Simulation summary

Task: estimate the MS-PBEl result for NbIrCoCu [F-43m].
Answer: cell volume per atom 13.4 Å³/atom

Task: estimate the mBEEF result for Bi2 Nb6 Zn1 [P-62m, hexagonal].
Answer: cell volume per atom 19.1 Å³/atom

Q: What does EAM (force field) give for Al1 Cu4 Ni2 [R3m, rhombohedral] (biaxial ε∥ = -0.8%, (0001) plane)?
A: The cell volume per atom is 12.0 Å³/atom.

Q: What does GGA-PBEsol give for Ba1 Hf1 Se3 [P63/mmc, hexagonal]?
A: The cell volume per atom is 27.1 Å³/atom.

Task: estimate the r2SCAN meta-GGA result for Hf5Ni3 [P4/mmm].
Answer: cell volume per atom 17.2 Å³/atom

Q: What does PET-OMat-S (machine-learned potential) give for Ga3 N4 Y1 [Pmm2, orthorhombic]?
A: The cell volume per atom is 13.2 Å³/atom.

Q: What does GGA-PBEsol give for O8 Pb1 S2 Zn1 [P-3, trigonal]?
A: The cell volume per atom is 12.5 Å³/atom.

Task: estimate the r2SCAN meta-GGA result for Ag10 Hf1 Ti1 [I4/mmm, tetragonal] (uniaxial strain ∥ [001]: -0.5%).
Answer: cell volume per atom 17.5 Å³/atom

Q: What does HSE06 hybrid DFT give for Au1 Pd3 Ta4 [Pm, monoclinic] (biaxial ε∥ = +0.5%, (100) plane)?
A: The cell volume per atom is 16.8 Å³/atom.

Q: What does r2SCAN meta-GGA give for CdZrO3 [Pnma] (at 10 GPa)?
A: The cell volume per atom is 12.1 Å³/atom.

Q: What does SevenNet-l3i5 (machine-learned potential) give for Ni1 O4 V1 [C2/m, monoclinic]?
A: The cell volume per atom is 11.7 Å³/atom.

Task: estimate the GGA-PBEsol result for In3 N1 Sb2 [Cm, monoclinic].
Answer: cell volume per atom 23.4 Å³/atom

In experiments on C4 O1 S5 (Pc) at ambient pressure, the volume is 18.66 Å³/atom (294 K, diffraction).
Q: What does rVV10 give for C4 O1 S5 [Pc, monoclinic] (pressurized to 4 GPa)?
A: The cell volume per atom is 15.3 Å³/atom.

When SiO2 (C2/m) is measured, the volume is 19.54 Å³/atom (240 K, diffraction).
Q: What does r2SCAN meta-GGA give for SiO2 [C2/m]?
A: The cell volume per atom is 18.9 Å³/atom.

Task: estimate the GGA-PBEsol result for Au1 Ga1 O1 S1 [P21/c, monoclinic].
Answer: cell volume per atom 18.3 Å³/atom

Task: estimate the AM05 result for Sr2Ni3 [P-3m1].
Answer: cell volume per atom 24.4 Å³/atom

When C16H8Br2N2O2 (P21/c) is measured, the volume is 11.51 Å³/atom (298 K, diffraction).
Q: What does rVV10 give for C16H8Br2N2O2 [P21/c]?
A: The cell volume per atom is 11.1 Å³/atom.

Q: What does PET-OMAD-S (machine-learned potential) give for As2 Ge1 Pb1 [I-42d, tetragonal] (pressurized to 1 GPa)?
A: The cell volume per atom is 25.3 Å³/atom.

As measured, ZnO (P63mc) has a volume of 11.90 Å³/atom (293 K, diffraction).
Q: What does r2SCAN meta-GGA give for B3 ZnO?
A: The cell volume per atom is 11.9 Å³/atom.

As measured, Bi1 O3 Sc1 (C2) has a volume of 13.73 Å³/atom (diffraction).
Task: estimate the MS1 result for Bi1 O3 Sc1 [Pcca, orthorhombic].
Answer: cell volume per atom 15.3 Å³/atom

As measured, ZnGeN2 (Pna21) has a volume of 11.40 Å³/atom (diffraction).
Q: What does PBEsol+D3(BJ) give for ZnGeN2 [R3m]?
A: The cell volume per atom is 11.4 Å³/atom.

Q: What does PET-OMat-S (machine-learned potential) give for Ni3SbI3 [Pm]?
A: The cell volume per atom is 25.8 Å³/atom.

Task: estimate the vdW-DF result for In2Ti2O7 [C2/m] (+2% biaxial strain in the (001) plane).
Answer: cell volume per atom 14.9 Å³/atom

Task: estimate the r2SCAN meta-GGA result for Cu3 Ni2 Pd4 Sn3 [P3m1, trigonal] (pressurized to 2 GPa).
Answer: cell volume per atom 14.6 Å³/atom

Q: What does r2SCAN meta-GGA give for Sn2Sb2Te3S2 [Cm] (-3% biaxial strain in the (100) plane)?
A: The cell volume per atom is 30.1 Å³/atom.

Q: What does GGA-PBEsol give for Sn3Pb3C4Ge2 [Pmm2] (-3% uniaxial strain along [100])?
A: The cell volume per atom is 20.8 Å³/atom.

Q: What does TM give for Ca2 O4 Ta1 [I4/mmm, tetragonal]?
A: The cell volume per atom is 13.6 Å³/atom.

Q: What does SevenNet-l3i5 (machine-learned potential) give for Ba2 Bi1 Hg1 Sb1 [Cmc21, orthorhombic] (biaxial ε∥ = -0.75%, (001) plane)?
A: The cell volume per atom is 40.7 Å³/atom.

Q: What does OFR2 give for O3 Y4 [I4/mmm, tetragonal]?
A: The cell volume per atom is 16.0 Å³/atom.

Task: estimate the PET-MAD-S 1.6 (machine-learned potential) result for Ca1 Ga2 Y1 Zn2 [P-3m1, trigonal] (biaxial ε∥ = -1%, (0001) plane).
Answer: cell volume per atom 20.7 Å³/atom

Task: estimate the r2SCAN meta-GGA result for Ge6 Si5 Ta1 [C222, orthorhombic].
Answer: cell volume per atom 22.1 Å³/atom

Task: estimate the GGA-PBEsol result for F6 Hg1 Ir1 [R-3, rhombohedral].
Answer: cell volume per atom 14.4 Å³/atom